Simulation summary

Q: What does SevenNet-l3i5 (machine-learned potential) give for Y2RuPt3Si4 (space group #115)?
A: The volume is 17.2 Å³ per atom.

Q: What does GGA-PBEsol give for FePd6Ni2 (space group Fmmm) (+2.4% biaxial strain in the (001) plane)?
A: The net magnetic moment is 0.72 μB per atom.

Task: estimate the r²SCAN result for scandium orthoarsenate (space group #14).
Answer: hole mass (harmonic mean over directions) 2.069 m_e, shear modulus (Hill average) 120.8 GPa, Young's modulus (Hill average) 303.5 GPa, Poisson's ratio (Hill average) 0.256 and longitudinal speed of sound in a polycrystal 8.687 km/s

Task: estimate the HSE06 result for Li2PbSnS2Se2 (space group #111) (67% unlike-species pairs, P2 ordering).
Answer: energy relative to the C2 order 10.63 meV/atom

Task: estimate the PET-MAD-S 1.6 (machine-learned potential) result for RaAs2O6 (space group #162).
Answer: bulk modulus 107 GPa

Q: What does GGA-PBEsol give for ZnZrF6 (space group P-31c)?
A: The bulk modulus is 24 GPa.

Q: What does r²SCAN give for V2Ta3Nb2C7 (space group #160) (+2.4% axial strain in the [0001] direction)?
A: The density of states within about 0.4 eV of the Fermi level is 0.401 states/eV per atom, the energy relative to the unstrained cell is 8.578 meV/atom and the uniaxial stress, positive in tension is 10.68 GPa.

Task: estimate the GFN1-xTB (tight binding) result for WRu8 (space group #139).
Answer: elastic constant C44 183.6 GPa, Poisson's ratio (Hill average) 0.232, longitudinal speed of sound in a polycrystal 5.681 km/s, transverse speed of sound in a polycrystal 3.355 km/s and elastic Debye temperature 454.8 K

Q: What does LDA give for SrIn (space group #221) (remark: doubtful: it includes the strain energy of another functional's geometry)?
A: The formation energy is -0.47 eV per atom.

Q: What does PET-MAD-S 1.6 (machine-learned potential) give for AlB4N5 (space group #82) (under uniaxial strain of +3% in the [001] direction, other dimensions fixed)?
A: The energy relative to the unstrained cell is 11.53 meV/atom and the uniaxial stress, positive in tension is 17.77 GPa.

Q: What does HISS give for Nb7Ru (space group #229) (+3% axial strain in the [001] direction)?
A: The volume is 17.3 Å³ per atom.

Q: What does GW (G0W0@r2SCAN) give for cubic dipotassium hexachlororhenate (+3% axial strain in the [001] direction) (remark: not the ground state)?
A: The theoretical band gap is 3.74 eV.

Q: What does r²SCAN give for MoFeIr2 (space group #123) (-1.2% axial strain in the [001] direction)?
A: The lattice constant a is 3.794 Å, the lattice constant c is 3.728 Å, the density is 16.59 g/cm³, the mean distance to the nearest neighbour is 2.660 Å, the shortest distance from Mo to its first shell of neighbours is 2.660 Å and the longest distance from Mo to its first shell of neighbours is 2.683 Å.

Q: What does TM give for Mg4TiAg5 (space group #123)?
A: The theoretical band gap is 0.00 eV.

Task: estimate the GGA-PBEsol result for LaVSe4 (space group #88).
Answer: volume 26.2 Å³ per atom

Task: estimate the r²SCAN result for BaRhO6Br (space group #149) (at the lattice parameters of BaRhO6I).
Answer: elastic constant C44 32.65 GPa, Poisson's ratio (Hill average) 0.277, longitudinal speed of sound in a polycrystal 5.162 km/s, transverse speed of sound in a polycrystal 2.869 km/s and elastic Debye temperature 383.4 K

Q: What does MS1 give for Ti2Mo2C3 (space group #166) (remark: doubtful: it includes the strain energy of another functional's geometry)?
A: The formation energy is -0.25 eV per atom.

Task: estimate the r2SCAN+rVV10 result for SnNbMoS6 (space group #156).
Answer: density 4.598 g/cm³, mean distance to the nearest neighbour 2.485 Å, lattice constant a 3.439 Å, lattice constant c 17.63 Å and mean distance from the Nb site to its 6 nearest neighbours 2.488 Å

Q: What does HSE06+D3(BJ) give for SnTaVS6 (space group #163)?
A: The net magnetic moment is 0.22 μB per atom.

Q: What does r2SCAN+SOC give for chromium(III) nitride (space group #139)?
A: The density of states within about 0.4 eV of the Fermi level is 0.178 states/eV per atom, the largest spin moment on one atom is 2.570 μB and the largest orbital moment on one atom, in size is 0.022 μB.
When CrN (orthorhombic antiferromagnetic, Pnma) is measured, the ordered moment is 2.36 μB (for Cr, neutron diffraction).

Q: What does MS-PBEl give for AlPS2Se2 (space group #1)?
A: The formation energy is -0.49 eV per atom.

Q: What does GGA-PBEsol give for MnW3Co8 (space group #115)?
A: The lowest optical phonon at the zone centre (negative if imaginary) is -61.30 cm⁻¹.

Task: estimate the LDA result for LuNiIn2 (space group #63) (remark: doubtful: it includes the strain energy of another functional's geometry).
Answer: formation energy -0.46 eV per atom

Q: What does r²SCAN give for Mg3HfCo8 (space group #156)?
A: The net magnetic moment is 0.95 μB per atom.